According to PET-OMAD-S (machine-learned potential), TiNbNi2Zn2 (space group P-3m1) (at 5 GPa) has a lowest optical phonon at the zone centre (negative if imaginary) of 94.10 cm⁻¹.
According to r²SCAN, AlNbO4 (space group I-4m2) (biaxially strained by +2% in the (001) plane) has a lowest optical phonon at the zone centre (negative if imaginary) of 142.0 cm⁻¹, a mean lattice thermal conductivity at 300 K of 11.01 W/(m K), a lattice thermal conductivity across the c axis at 300 K of 12.99 W/(m K), a lattice thermal conductivity along the c axis at 300 K of 7.033 W/(m K) and a mean lattice thermal conductivity at 300 K with a single isotope of each element of 11.01 W/(m K). As measured, unstrained AlNbO4 (C2/m) has a thermal conductivity of 2 W/(m K) (polycrystal, 90.6% dense, 298 K, laser flash with DSC heat capacity).
According to r²SCAN, GeSi8C (space group R3m) (at the lattice parameters of SnSi8C) has a lowest optical phonon at the zone centre (negative if imaginary) of 77.65 cm⁻¹.
At the r²SCAN level, Cd5SeTe4 (space group Imm2) shows a lowest optical phonon at the zone centre (negative if imaginary) of 29.66 cm⁻¹, a mean lattice thermal conductivity at 300 K of 4.231 W/(m K) and a mean lattice thermal conductivity at 300 K with a single isotope of each element of 4.272 W/(m K).
At the MACE-MPA-0 (machine-learned potential) level, IrCuAl2 (space group P-6m2) shows a lowest optical phonon at the zone centre (negative if imaginary) of 89.89 cm⁻¹.
According to r²SCAN+D3(BJ), SiH3Br (space group Pmn21) has a lowest optical phonon at the zone centre (negative if imaginary) of 38.31 cm⁻¹.
At the GGA-PBEsol level, Y2Pt2In (space group Immm) shows a lowest optical phonon at the zone centre (negative if imaginary) of 69.71 cm⁻¹.
According to HSE06, NbAu (space group Pmma) has a lowest optical phonon at the zone centre (negative if imaginary) of 58.52 cm⁻¹.
At the r²SCAN level, PdNi2Ge4 (space group R-3m) (biaxially strained by +1.5% in the (0001) plane) shows a lowest optical phonon at the zone centre (negative if imaginary) of 70.27 cm⁻¹.
According to r²SCAN, Sr2HfO4 (space group Pbam) has a lowest optical phonon at the zone centre (negative if imaginary) of 59.55 cm⁻¹, a mean electronic relative permittivity of 3.721 and a long-wavelength refractive index (mean over directions) of 1.929.
At the GGA-PBEsol level, Mg4InGaBi2N8 (space group Pm) shows a lowest optical phonon at the zone centre (negative if imaginary) of 72.02 cm⁻¹.
At the r²SCAN level, Ta4NbW (space group C2/m) (biaxially strained by +0.8% in the (010) plane) shows a lowest optical phonon at the zone centre (negative if imaginary) of 106.7 cm⁻¹.
At the N12 level, HfAgZn4 (space group P4/mmm) shows a lowest optical phonon at the zone centre (negative if imaginary) of 74.99 cm⁻¹.
At the r²SCAN level, SnPb3S3Se (space group Pmmm) shows a lowest optical phonon at the zone centre (negative if imaginary) of -87.52 cm⁻¹.
At the r²SCAN level, delta-AuSn (space group P63/mmc) shows a lowest optical phonon at the zone centre (negative if imaginary) of 48.80 cm⁻¹.
At the HSEsol level, RbIn4 (space group I4/mmm) shows a lowest optical phonon at the zone centre (negative if imaginary) of 43.44 cm⁻¹.
At the LDA level, α-CO (space group P213) (at 1.5 GPa) shows a lowest optical phonon at the zone centre (negative if imaginary) of 51.04 cm⁻¹.
According to PET-OMat-S (machine-learned potential), MnRuPdAl (space group F-43m) (on the lattice of MnRuNiAl) has a lowest optical phonon at the zone centre (negative if imaginary) of 203.9 cm⁻¹.
According to PET-OMAD-S (machine-learned potential), BaCdIn3 (space group I4mm) has a lowest optical phonon at the zone centre (negative if imaginary) of 34.43 cm⁻¹.
According to GGA-PBEsol, MoP (space group Pnma) has a lowest optical phonon at the zone centre (negative if imaginary) of 162.4 cm⁻¹.
At the GGA-PBEsol level, antiperovskite Sr3SnO (space group Pm-3m) shows a lowest optical phonon at the zone centre (negative if imaginary) of 85.85 cm⁻¹.
At the B3LYP level, ilmenite NiTiO3 (-0.5% [0001] uniaxial strain) (remark: not the ground state) shows a lowest optical phonon at the zone centre (negative if imaginary) of 184.0 cm⁻¹.
At the HSE06 level, Nb5Zn (space group P-62m) shows a lowest optical phonon at the zone centre (negative if imaginary) of -92.91 cm⁻¹.
At the r²SCAN level, VPd3 (space group Pm-3m) (+2.4% biaxial strain in the (111) plane) (remark: not the ground state) shows a lowest optical phonon at the zone centre (negative if imaginary) of 111.3 cm⁻¹.
At the HISS level, HfCrN (space group P4/nmm) shows a lowest optical phonon at the zone centre (negative if imaginary) of 104.7 cm⁻¹.
At the r²SCAN level, epsilon-FeSi-type NiSi shows a lowest optical phonon at the zone centre (negative if imaginary) of 120.4 cm⁻¹.
According to PET-OMAD-S (machine-learned potential), W3Ta8Mo (space group Immm) (at 8 GPa) has a lowest optical phonon at the zone centre (negative if imaginary) of 87.84 cm⁻¹.
At the r²SCAN level, Cd3HgZn2Te6 (space group Cm) shows a lowest optical phonon at the zone centre (negative if imaginary) of 23.62 cm⁻¹.
According to r²SCAN, In3AlP3As (space group Cm) has a lowest optical phonon at the zone centre (negative if imaginary) of 52.40 cm⁻¹.
At the PBEsol+D3(BJ) level, InGa3P3Sb (space group P3m1) shows a lowest optical phonon at the zone centre (negative if imaginary) of 37.97 cm⁻¹.
According to LDA, ZrTeHI (space group R3m) has a lowest optical phonon at the zone centre (negative if imaginary) of 97.25 cm⁻¹.
At the PET-MAD-S 1.6 (machine-learned potential) level, Al2SnS (space group I-42d) shows a lowest optical phonon at the zone centre (negative if imaginary) of 51.66 cm⁻¹, a mean lattice thermal conductivity at 300 K of 3.721 W/(m K), a lattice thermal conductivity across the c axis at 300 K of 3.998 W/(m K), a lattice thermal conductivity along the c axis at 300 K of 3.167 W/(m K) and a mean lattice thermal conductivity at 300 K with a single isotope of each element of 3.786 W/(m K).